DFT results

Calculations on a neutral Sn vacancy defect (VSn) in SnGe<sub>2</sub>SeTe<sub>2</sub> (P3m1, No. 156) (24 atoms/cell) with GGA-PBEsol yield a mean outward shift of the defect site's first shell of neighbours of 0.073 Å and a largest shift of a host atom of 0.268 Å. Calculations on a neutral Nb-on-W antisite (NbW) in NbWS<sub>2</sub>Se<sub>2</sub> (P-6m2, No. 187) (24 atoms/cell) with r²SCAN+rVV10 (remark: doubtful) yield a density of states within about 0.4 eV of the Fermi level of 0.476 states/eV per atom. With MACE-MPA-0 (machine-learned potential), we obtain for a neutral Al-on-Ti antisite (site 2 of 3) in Ti3Co4Al5 (Pm) (24-atom cell, from the pure elements) a formation energy of 0.5 eV. With PBE0@PBE, we obtain for In4AlP4Sb (I-4) a theoretical smallest direct gap of 2.160 eV. With GGA-PBE, we obtain for an In-on-Si substitution (InSi) in LuRu<sub>2</sub>Si<sub>2</sub> (I4/mmm, No. 139) (1 in every 10 substituted) a lattice constant a of 4.195 Å, a lattice constant c of 9.578 Å, a mean distance from the doped site to its 5 nearest neighbours of 2.605 Å and a change in volume per atom of 2.904 %. Experimentally, SiC (R3m) has a volume of 10.33 Å³/atom (diffraction). Calculations on SiC (silicon carbide) (Pm, No. 6) with PET-OMat-S (machine-learned potential) yield a volume of 11 Å³/atom. With PBE0@PBE, we obtain for the (11-20) face of NaYF<sub>4</sub> (sodium yttrium fluoride) (R-3m, No. 166) (d<sub>slab</sub> = 5.9 Å) a theoretical band gap of 8.8 eV. Calculations on the Au<sub>3</sub>Ag(010) surface (C2/m, No. 12) (d<sub>slab</sub> = 4.3 Å) with PW91 yield a work function of 4.7 eV.